* Sb₈Te₉ (space group R3̄m): r2SCAN+rVV10 heat of formation -0.12 eV/atom
* AsKZn (space group P6₃/mmc): r²SCAN heat of formation -0.61 eV/atom
* La4MgMo2O12 (space group P-1): r2SCAN+U heat of formation -3.15 eV/atom
* silicon diselenide (SiSe₂) (space group P2₁/c): r2SCAN+rVV10 heat of formation -0.50 eV/atom [lab value: SiSe2 (Ibam): formation enthalpy = -180 kJ/mol (298 K, thermochemical tables)]